DFT results

Task: estimate the PBEsol+U result for cubic LiCuS in F-43m (P = 4 GPa).
Answer: theoretical minimum vertical band gap 1.774 eV

Task: estimate the HSE06@PBE result for trigonal AgInPCl in P3m1 ((10-10) biaxial strain, ε = +3%).
Answer: theoretical minimum vertical band gap 1.248 eV

As measured, NaCl (Fm-3m) at ambient pressure has a band gap of 8.5 eV.
Q: What does rSCAN give for rock-salt NaCl in Fm-3m (at 3 GPa)?
A: The theoretical minimum vertical band gap is 6.287 eV.

Q: What does PBE0 give for GeSc2Te4 in I-4m2?
A: The theoretical minimum vertical band gap is 1.373 eV.

Q: What does mBJ give for monoclinic AuLiTe4 in P2/c (lattice fixed to that of AuAgTe4)?
A: The theoretical minimum vertical band gap is 0.837 eV.

Q: What does LDA give for MgSe2O5 in C2/c?
A: The theoretical minimum vertical band gap is 3.462 eV.

Q: What does PW91 give for orthorhombic cesium lead bromide in Pnma?
A: The theoretical minimum vertical band gap is 2.928 eV.

Measurements on unstrained NaRhO2 (R-3m) find a band gap of 1.8 eV (298 K, UV-vis diffuse reflectance).
Task: estimate the PBEsol result for O3-NaRhO2 in R-3m ((0001) biaxial strain, ε = +1.5%).
Answer: theoretical minimum vertical band gap 1.381 eV

Q: What does GW (G₀W₀@PBE) give for trigonal lanthanum yttrium oxide in P3m1 ((0001) biaxial strain, ε = +1.2%)?
A: The theoretical minimum vertical band gap is 6.167 eV.

Task: estimate the GW (G₀W₀@PBEsol) result for tetragonal CaSc2Sn2 in P4mm (remark: doubtful: the step to a band edge, which was taken from another method's bands, may not hold here).
Answer: theoretical minimum vertical band gap 0.668 eV

Q: What does r²SCAN give for monoclinic YSc4InN6 in Cm?
A: The theoretical minimum vertical band gap is 0.974 eV.

In the lab, Bi2Te3 (R-3m) shows a smallest direct gap of 0.18 eV.
Q: What does LDA give for rhombohedral bismuth telluride in R-3m?
A: The theoretical minimum vertical band gap is 0.153 eV.

In the lab, unstrained HfO2 (phase not stated) shows a smallest direct gap of 5.9 eV.
Task: estimate the GW (G₀W₀@PBE) result for HfO2 in P42/nmc (+2% uniaxial strain along [001], other dimensions held).
Answer: theoretical minimum vertical band gap 6.259 eV

Task: estimate the HSE06 result for trigonal ordered Hf0.5Ti0.5S2 in P-3m1 (biaxially strained by +2% in the (0001) plane, cell otherwise fixed).
Answer: theoretical minimum vertical band gap 1.201 eV

Q: What does HSE06@PBE give for orthorhombic LiHTe in Pmc21?
A: The theoretical minimum vertical band gap is 2.896 eV.

Task: estimate the GW (G₀W₀@LDA) result for tetragonal lead titanate (biaxially strained by +2% in the (001) plane, cell otherwise fixed).
Answer: theoretical minimum vertical band gap 3.698 eV

Task: estimate the PBEsol+D3(BJ) result for orthorhombic CsAlBrF2 in Imm2.
Answer: theoretical minimum vertical band gap 2.917 eV

As measured, In2S3 (β, tetragonal, spinel type, I41/amd) has a smallest direct gap of 2.03 eV.
Q: What does HSE06@PBE give for ε-indium sulfide?
A: The theoretical minimum vertical band gap is 1.867 eV.

Q: What does r²SCAN+rVV10 give for monoclinic WCr3O12 in Pm?
A: The theoretical minimum vertical band gap is 1.514 eV.

Task: estimate the PBE result for monoclinic TaVO5 in Cm (under uniaxial strain of +3% in the [100] direction).
Answer: theoretical minimum vertical band gap 1.683 eV

Q: What does PBEsol give for monoclinic Sc2InGaN4 in P21/m ((001) biaxial strain, ε = -2.4%)?
A: The theoretical minimum vertical band gap is 1.253 eV.

Experiment gives SiO2 (P42/mnm) an optical gap of 8.75 eV (single crystal, 290 K, optical absorption threshold).
Task: estimate the r²SCAN result for high tridymite (silica).
Answer: theoretical minimum vertical band gap 5.969 eV

Q: What does GW (G₀W₀@LDA) give for rhombohedral TlGeI3 in R3m?
A: The theoretical minimum vertical band gap is 1.466 eV.

Task: estimate the WC result for trigonal In2GaP3 in P3m1 ((0001) biaxial strain, ε = -1%).
Answer: theoretical minimum vertical band gap 0.365 eV